Simulation summary

Gallium substituting for beryllium (GaBe) in quartz-type beryllium fluoride [P3$_1$21, trigonal] (1 of 9 replaced) was studied in r2SCAN meta-GGA, where its calculated widest gap near the Fermi level equals 3.990 eV and its calculated gap between filled and empty levels equals 1.750 eV.

Within HSE06@PBE, trigonal WMo$_3$Se$_2$Te$_6$ [P3m1, trigonal] is found to have a calculated widest gap near the Fermi level of 0.723 eV and a calculated gap between filled and empty levels of 0.723 eV.

Within optB86b-vdW, orthorhombic WMo$_3$Te$_8$ [Imm2, orthorhombic] is found to have a calculated widest gap near the Fermi level of 0.742 eV and a calculated gap between filled and empty levels of 0.742 eV.

Within DFT-LDA, rhombohedral Si$_4$Ge$_3$Sn [R3m, rhombohedral] is found to have a calculated widest gap near the Fermi level of 0.223 eV and a calculated gap between filled and empty levels of 0.223 eV.

A sheet of Ga$_2$TeSe (biaxially strained in-plane by +0.5%) was studied in DFT (PBEsol), where its calculated widest gap near the Fermi level equals 1.166 eV and its calculated gap between filled and empty levels equals 1.166 eV.

Within HSE06 hybrid DFT, a sheet of MnP$_2$GeSe$_6$ is found to have a calculated widest gap near the Fermi level of 2.112 eV, a calculated gap between filled and empty levels of 2.112 eV and a largest spin moment on one atom of 4.418 μB.

Within HSE06+D3(BJ), a neutral tellurium-site vacancy (VTe) (next to 1 Cd and 3 Hg) in trigonal Cd$_3$HgSe$_2$Te$_2$ [P3m1, trigonal] (32-atom supercell) is found to have a calculated widest gap near the Fermi level of 0.656 eV and a calculated gap between filled and empty levels of 0.656 eV.

Within LAK, a neutral oxygen-site vacancy (VO) (site 2 of 4) in monoclinic Si$_3$GeO$_8$ [C2, monoclinic] (24-atom supercell) is found to have a calculated widest gap near the Fermi level of 4.948 eV and a calculated gap between filled and empty levels of 4.948 eV.

Neutral interstitial hydrogen (H$_{i}$) in trigonal Hf$_3$ZrS$_8$ [P$\bar{3}$m1, trigonal] (36-atom supercell) was studied in r2SCAN meta-GGA (remark: doubtful), where its calculated widest gap near the Fermi level equals 0.968 eV.

A neutral aluminum-site vacancy (VAl) in monoclinic In$_2$AlPAs$_2$ [Cm, monoclinic] (30-atom supercell) was studied in PBE+D3(BJ), where its calculated widest gap near the Fermi level equals 0.609 eV and its calculated gap between filled and empty levels equals 0.000 eV.

Within PBEsol+D3(BJ), a neutral cadmium self-interstitial (Cd$_{i}$) in cubic ZnCd$_3$S$_4$ [P$\bar{4}$3m, cubic] (32-atom supercell) is found to have a calculated widest gap near the Fermi level of 0.941 eV and a calculated gap between filled and empty levels of 0.941 eV.

Within DFT (PBEsol), oxygen substituting for chlorine (OCl) (site 3 of 3) in trigonal Cs$_5$RbCl$_6$ [P$\bar{3}$m1, trigonal] (1 of 18 replaced) (remark: doubtful) is found to have a calculated widest gap near the Fermi level of 3.139 eV and a calculated gap between filled and empty levels of 0.570 eV.

Within r²SCAN+rVV10, titanium substituting for hafnium (TiHf) in trigonal HfSnS$_4$ [P$\bar{3}$m1, trigonal] (1 of 4 replaced) is found to have a calculated widest gap near the Fermi level of 1.006 eV and a calculated gap between filled and empty levels of 1.006 eV.

Within r²SCAN+rVV10, neutral interstitial hydrogen (H$_{i}$) in α-germanium(IV) nitride (28-atom supercell) is found to have a calculated widest gap near the Fermi level of 2.312 eV and a calculated gap between filled and empty levels of 0.000 eV.

Experimentally, undoped CsBe2BO3F2 (R32) has an optical gap of 8.23 eV (UV absorption edge). Within HSE03, phosphorus substituting for oxygen (PO) in rhombohedral CsBe$_2$BO$_3$F$_2$ [R32, rhombohedral] (1 of 12 replaced) is found to have a calculated widest gap near the Fermi level of 2.587 eV, a calculated gap between filled and empty levels of 2.417 eV, a net spin moment of the cell of 1 μB and a largest spin moment on one atom of 0.204 μB.

Within LAK, neutral interstitial hydrogen (H$_{i}$) in orthorhombic GaAl$_7$N$_8$ [Pmm2, orthorhombic] (32-atom supercell) is found to have a calculated widest gap near the Fermi level of 4.129 eV and a calculated gap between filled and empty levels of 0.000 eV.

Within HSE03, InGa3Al2P2As4 [P1] is found to have a calculated widest gap near the Fermi level of 1.771 eV and a calculated gap between filled and empty levels of 1.771 eV.

Ba2HfZrO6 [P4/mmm] was studied in HSE06@PBE, where its calculated widest gap near the Fermi level equals 5.183 eV and its calculated gap between filled and empty levels equals 5.183 eV.

In the lab, SrS (Fm-3m) shows a band gap of 4.1 eV (298 K). Within HSE06@PBE, B1 strontium sulphide is found to have a calculated widest gap near the Fermi level of 3.558 eV and a calculated gap between filled and empty levels of 3.558 eV.

Within rev-vdW-DF2, trigonal W$_3$MoSe$_6$Te$_2$ [P3m1, trigonal] is found to have a calculated widest gap near the Fermi level of 0.408 eV and a calculated gap between filled and empty levels of 0.408 eV.

In the lab, Si0.8Ge0.2 (alloy, amorphous) shows an optical gap of 1.62 eV (film, hydrogenated (a-Si1-xGex:H), glow discharge). A neutral silicon-on-germanium antisite defect (SiGe) in orthorhombic GeSi$_4$ [Imma, orthorhombic] (30-atom supercell) was studied in HSE06@PBE, where its calculated widest gap near the Fermi level equals 1.023 eV and its calculated gap between filled and empty levels equals 1.023 eV.

Within DFT (PBE), sulfur substituting for bromine (SBr) in rhombohedral LiNaClBr [R3m, rhombohedral] ((0001)-oriented, in-plane biaxial strain of -1.5%, 1 of 7 sites doped) is found to have a calculated widest gap near the Fermi level of 3.869 eV and a calculated gap between filled and empty levels of 0.000 eV.

Within HSEsol, a neutral Al vacancy (site 2 of 2) in Al2B3N5 [R3m] (40-atom cell) is found to have a calculated widest gap near the Fermi level of 2.555 eV and a calculated gap between filled and empty levels of 0.000 eV.

Within DFT (PBEsol), a neutral fluorine-site vacancy (VF) in trigonal cesium hexafluorohafnate (Cs$_2$HfF$_6$) [P$\bar{3}$, trigonal] (27-atom supercell) is found to have a calculated widest gap near the Fermi level of 5.698 eV and a calculated gap between filled and empty levels of 0.915 eV.

Experiment gives Ba0.5Sr0.5TiO3 (alloy, Pm-3m) an optical gap of 3.96 eV (film). A neutral oxygen-site vacancy (VO) (site 4 of 4) in tetragonal BST50 (BaSrTi$_2$O$_6$) [P4mm, tetragonal] (30-atom supercell) was studied in DFT (PBE) (remark: doubtful: the moment doesn't fit the electron count, so bands are partly filled on this k-mesh), where its calculated widest gap near the Fermi level equals 1.335 eV and its calculated gap between filled and empty levels equals 0.000 eV.

Within PBE+D3(BJ), a neutral tin-on-carbon antisite defect (SnC) (site 1 of 3) in hexagonal tin carbide (SnC) [P6$_3$mc, hexagonal] (36-atom supercell) (remark: doubtful) is found to have a calculated widest gap near the Fermi level of 0.876 eV.

When undoped Si3N4 (γ, spinel, Fd-3m) is measured, the band gap is 5.05 eV. Within DFT (PBEsol), a neutral Si vacancy in β-Si3N4 [P63/m] (28-atom cell) (remark: doubtful: the moment doesn't fit the electron count, so bands are partly filled on this k-mesh) is found to have a calculated widest gap near the Fermi level of 3.405 eV and a calculated gap between filled and empty levels of 0.000 eV.

Within HSE06@PBE, a neutral F interstitial in GeSiO4 [C2221] (24-atom cell) is found to have a calculated widest gap near the Fermi level of 4.925 eV, a calculated gap between filled and empty levels of 0.917 eV, a net spin moment of the cell of 1 μB and a largest spin moment on one atom of 0.149 μB.

Within PBE0, orthorhombic Rb$_2$MnS$_2$ [Ibam, orthorhombic] (remark: not the ground state) is found to have a calculated widest gap near the Fermi level of 3.526 eV, a calculated gap between filled and empty levels of 3.526 eV and a largest spin moment on one atom of 4.309 μB.

Within PBE0@PBE, a neutral chlorine-site vacancy (VCl) in rhombohedral RbO$_3$Cl [R3m, rhombohedral] (35-atom supercell) (remark: doubtful) is found to have a calculated widest gap near the Fermi level of 4.122 eV.

In experiments on undoped LaAlO3 (R-3c), the band gap is 5.6 eV (single crystal, optical measurement). Calcium substituting for lanthanum (CaLa) in orthorhombic lanthanum aluminum oxide (LaAlO$_3$) [Imma, orthorhombic] (with 12.5% calcium) was studied in DFT (PBEsol), where its calculated widest gap near the Fermi level equals 3.900 eV and its calculated gap between filled and empty levels equals 0.000 eV.

When undoped Mg2SiO4 (forsterite, Pnma) is measured, the optical gap is 7.5 eV (single crystal, onset of absorption, possibly excitonic, band gap may be higher, optical transmission). A neutral magnesium-site vacancy (VMg) in spinel magnesium orthosilicate (56-atom supercell) was studied in DFT (PBE), where its calculated widest gap near the Fermi level equals 4.569 eV and its calculated gap between filled and empty levels equals 0.000 eV.